| crystal | space group | system | theory | remark | result | experiment |
|---|---|---|---|---|---|---|
| In2Ga2PSb3 | No. 156 | In_Sb^0 defect (site 3 of 3), supercell of 32 atoms | r2SCAN+rVV10 | - | calculated occupied-unoccupied gap 0.000 eV | - |
| Ge4S6TeSe | - | sheet | hybrid DFT (HSE06) | doubtful | work function φ 5.34 eV | - |
| Fe3Co2 | No. 123 | - | DFT (PBEsol) | - | density of states N(E) averaged over approximately EF ± 0.2 eV 0.616 states/eV per atom; spin polarisation near the Fermi level -34.61 %; maximum local spin moment 2.763 μB | - |
| CaAsSe3 | P1 | S substituting for As (site 1 of 2), 1 in 6 | AM05 | doubtful: it includes the strain energy of another functional's geometry | substitutional energy 1.11 eV | - |
| SrIrBN | No. 129 | (100) surface, film thickness 13.1 Å | DFT (r2SCAN) | - | average nearest-neighbour interatomic distance 1.902 Å; slab thickness d between the centres of the outermost atoms 11.31 Å; smallest interatomic separation 1.343 Å | - |
| Ge2Si | Cm | Ga substituting for Si (site 2 of 4), 12.5% Ga | r2SCAN+rVV10 | - | calculated widest DOS gap near the Fermi level EF 0.251 eV; calculated occupied-unoccupied gap 0.000 eV | - |
| MgZn2V2O8 | No. 12 | - | hybrid DFT (HSE06) | - | average bond length from Mg to its 6 closest atoms 2.104 Å; average bond length from Zn to its 6 closest atoms 2.119 Å | - |
| Nb3Mo4 | No. 148 | - | r2SCAN+SOC | - | density of states N(E) averaged over approximately EF ± 0.4 eV 0.596 states/eV per atom | - |
| BaZnS2O8 | No. 147 | - | hybrid DFT (HSE06) | - | calculated widest DOS gap near the Fermi level EF 7.258 eV; calculated occupied-unoccupied gap 7.258 eV | - |
| YAuCuIn | No. 216 | (110) surface, film thickness 7.1 Å | hybrid DFT (HSE06) | - | density of states N(E) averaged over approximately EF ± 0.2 eV 0.473 states/eV per atom | - |
| TiTe4 | No. 124 | (110) surface, film thickness 18.2 Å | mBEEF | doubtful: it includes the strain energy of another functional's geometry | surface energy γ 0.13 J/m² | - |
| LaIr | No. 194 | - | PET-OMAD-S (machine-learned potential) | - | ΔHf -0.62 eV atom⁻¹ | - |
| VMo3Ga2C2 | No. 156 | v_C^0 defect (next to 6 Mo), relative to the pure elements, supercell of 32 atoms | DFT (PBEsol) | - | formation enthalpy 0.09 eV | - |
| Ga2Al2P3As | P1 | neutral Ga-on-P antisite (site 6 of 6), 32-atom cell | hybrid DFT (HSE06) | doubtful: the moment doesn't fit the electron count, so bands are partly filled on this k-mesh | calculated widest DOS gap near the Fermi level EF 0.757 eV; calculated occupied-unoccupied gap 0.000 eV; total magnetization of the cell 1 μB; maximum local spin moment 0.190 μB | - |
| Pb2AsI | No. 160 | H_i^0 defect, relative to the pure elements, supercell of 28 atoms | DFT (PBEsol) | - | formation enthalpy 0.49 eV | - |
| CdCo2F6 | No. 162 | - | PBEsol+DMFT | - | calculated E_gap 4.89 eV | - |
| BaPtSi3 | I4mm | neutral Pt vacancy, 25-atom cell | hybrid DFT (HSE06) | - | density of states N(E) averaged over approximately EF ± 0.4 eV 0.262 states/eV per atom | - |
| TiMn2Ga5 | No. 139 | (100) surface, film thickness 7.6 Å | DFT (PBEsol) | - | surface energy γ 1.64 J/m² | - |
| BaCaZnIn | F-43m | Zr substituting for Ca, 1 in 8 | hybrid DFT (HSE06) | doubtful | substitutional energy 1.08 eV | - |
| V3Ru5 | No. 55 | (100) surface, film thickness 10.4 Å | MACE-MPA-0 (machine-learned potential) | - | surface energy γ 2.83 J/m² | - |
| SrZrPd2 | No. 123 | (110) surface, film thickness 9.6 Å | DFT (PBEsol) | - | surface energy γ 0.94 J/m² | - |
| CaPdCuGa2 | No. 119 | - | DFT (PBEsol) | - | K0 77 GPa | - |
| neptunium disilicide | No. 15 | Si_i^0 defect, Si-rich case, periodic cell with 24 atoms | PET-OMat-S (machine-learned potential) | - | formation enthalpy 2.18 eV | - |
| SrNiSiN | No. 129 | (100) surface, film thickness 7.5 Å | DFT (r2SCAN) | - | density of states N(E) averaged over approximately EF ± 0.2 eV 0.237 states/eV per atom | - |
| Ni6In2SnSb | No. 187 | Pt_Ni defect (next to 2 In, 6 Ni and 3 Sb), substituted fraction x = 1/24 | DFT (PBEsol) | - | density of states N(E) averaged over approximately EF ± 0.4 eV 0.617 states/eV per atom | - |
| AgBi3O4Br2 | No. 38 | Pb_Bi defect (site 2 of 3), substituted fraction x = 1/9 | r2SCAN+rVV10 | - | calculated occupied-unoccupied gap 0.695 eV | - |
| RuAl2 | I4/mmm | Pb substituting for Ru, 6.25% Pb | HSE03 | - | calculated widest DOS gap near the Fermi level EF 0.226 eV; calculated occupied-unoccupied gap 0.000 eV | undoped RuAl2 (Fddd): band gap = 0.3 eV (polycrystal, 95% dense, Arrhenius fit of resistivity above 500 K) |
| Ni3In | No. 221 | Si_Ni defect, substituted fraction x = 1/24 | DFT (r2SCAN) | doubtful | total magnetization of the cell 3.376 μB | - |
| Au2Ag3Zn6 | No. 12 | (001) surface, film thickness 10.0 Å | DFT (PBEsol) | - | work function φ 4.62 eV | - |
| In3GaN2As2 | No. 8 | (010) surface, film thickness 3.8 Å | hybrid DFT (HSE06) | - | calculated Eg (direct) 2.615 eV | - |
| YAuIn | No. 189 | (10-10) surface, film thickness 6.6 Å | DFT (PBEsol) | doubtful | density of states N(E) averaged over approximately EF ± 0.2 eV 1.108 states/eV per atom | - |
| La3Cu | No. 44 | (100) surface, film thickness 9.0 Å | BEEF-vdW | doubtful: it includes the strain energy of another functional's geometry | surface energy γ 0.91 J/m² | - |